Compound, Space group, Case, Method, Remark, Result, measured
GeSi₂, P6₃/mmc, -, rSCAN, -, calculated widest gap near the Fermi level 0.399 eV; calculated gap between filled and empty levels 0.399 eV, -
M-YTaO4, C2/c, "La substituting for Y, 12.5% La", rev-vdW-DF2, -, calculated widest gap near the Fermi level 4.107 eV; calculated gap between filled and empty levels 4.107 eV, undoped YTaO4 (C2/c): band gap 5.0 eV (transmittance)
Sc2S3, C2/c, "neutral O interstitial, 30-atom cell", DD-RSH-CAM, -, calculated widest gap near the Fermi level 2.481 eV; calculated gap between filled and empty levels 2.481 eV, "undoped Sc2S3 (Fddd): band gap 2.53 eV (powder, diffuse reflection spectroscopy)"
AgLa₃S₇Sn, P6₃, "Cl_S defect (site 2 of 3), sublattice concentration 1/14", r²SCAN, -, calculated widest gap near the Fermi level 0.982 eV; calculated gap between filled and empty levels 0.576 eV, -
kesterite CZTSe, -, -, HSE, -, calculated widest gap near the Fermi level 0.876 eV; calculated gap between filled and empty levels 0.876 eV, band gap 1.0 eV (tetragonal)
Pb3O4, Pbam, "Pd substituting for Pb (site 1 of 2), 1 in 12", DD-r2SCANH, -, calculated widest gap near the Fermi level 1.993 eV; calculated gap between filled and empty levels 1.993 eV, "undoped Pb3O4 (red lead, P42/mbc): band gap 2.14 eV"
In5Al3P7Sb, Pm, -, r²SCAN, -, calculated widest gap near the Fermi level 1.141 eV; calculated gap between filled and empty levels 1.141 eV, -
delafossite ScCuO2, R-3m, -, HSE, -, calculated widest gap near the Fermi level 3.820 eV; calculated gap between filled and empty levels 3.820 eV, "optical gap 3.88 eV (3-layer polytype, powder, UV-vis absorption spectra)"
Ag₂B₂SSe₃, C2, -, RS-DDH, -, calculated widest gap near the Fermi level 2.463 eV; calculated gap between filled and empty levels 2.463 eV, -
Hg2ZnSTe2, Cm, "Se substituting for Te (site 2 of 4), 1 in 12", B1WC, doubtful, calculated widest gap near the Fermi level 0.481 eV; calculated gap between filled and empty levels 0.481 eV, -
Hf4Se5Te3, Pm, "neutral H interstitial, 24-atom cell", HSE06+D3(BJ), -, calculated widest gap near the Fermi level 0.587 eV; calculated gap between filled and empty levels 0.000 eV, -
Mg₅O₈Zn₃, R3̄m, "Al_Mg defect (site 1 of 3), dopant: Al, 6.67%", LDA, -, calculated widest gap near the Fermi level 1.703 eV; calculated gap between filled and empty levels 0.000 eV, -
CaF₆InV, P312, "Xeᵢ[0] defect, supercell of 27 atoms", GGA-PBEsol, -, calculated widest gap near the Fermi level 1.692 eV; calculated gap between filled and empty levels 0.000 eV, -
GeRhTe, Pbca, "P_Te defect, sublattice concentration 1/8", HSE, -, calculated widest gap near the Fermi level 0.524 eV; calculated gap between filled and empty levels 0.000 eV, -
Ca₂SrTe₃, P3̄m1, "P_Te defect (next to 6 Ca), dopant: P, 16.7%", DSH, doubtful, calculated widest gap near the Fermi level 1.283 eV, -
alpha-V2O5, Pmmn, "Ge substituting for O (1-fold site), 1 in 20", vdW-DF, -, calculated widest gap near the Fermi level 0.967 eV; calculated gap between filled and empty levels 0.000 eV, "undoped V2O5 (orthorhombic layered (Pmmn)): optical gap 2.3 eV (single crystal, 300 K, transmission EELS)"